Computed values

According to PET-OMat-S (machine-learned potential), Mn3Co4 (R-3m, No. 166) (-1% equibiaxial strain in (0001)) has an atomic volume of 10.1 A^3/atom.
At the r²SCAN level, ZrSiO4 (P21) (remark: doubtful: it includes the strain energy of another functional's geometry) shows a formation energy of -3.26 eV atom⁻¹. When ZrSiO4 (phase not stated) is measured, the formation enthalpy is -2033.4 kJ/mol (298 K).
At the LDA level, HfW3Mo2N6 (C2/m, No. 12) (under an applied pressure of 6 GPa) shows an atomic volume of 9.8 A^3/atom.
At the PBEsol level, In2AlP2Sb (Imm2, No. 44) (under uniaxial strain of +2% in the [001] direction) shows a calculated smallest direct gap of 0.201 eV.
According to PBE, CoSbO4 (I-4m2, No. 119) (-1.6% equibiaxial strain in (100)) has an atomic volume of 11.7 A^3/atom.
At the SCAN level, Li3La (Pm-3m, No. 221) shows an atomic volume of 27.8 A^3/atom.
At the PBE+D3(BJ) level, SnSe2 (tin(IV) selenide) (Ibam, No. 72) shows a calculated energy band gap of 0.89 eV. Measurements on SnSe2 (1T layered hexagonal (trigonal), P-3m1) find a band gap of 1.0 eV (optical absorption).
At the PBE level, clinoenstatite-type magnesium metagermanate (under an applied pressure of 1.5 GPa) shows a hole effective mass (harmonic mean over directions) of 2.116 m0.